## alpha-Ga2O3
HSE06@PBE results
calculated band gap: 4.0 eV
measured: band gap 5.1 eV (α, corundum)

## half-Heusler YPtSb
PBEsol results
calculated band gap: 0.4 eV
measured: band gap 0.16 eV (high-temperature resistivity)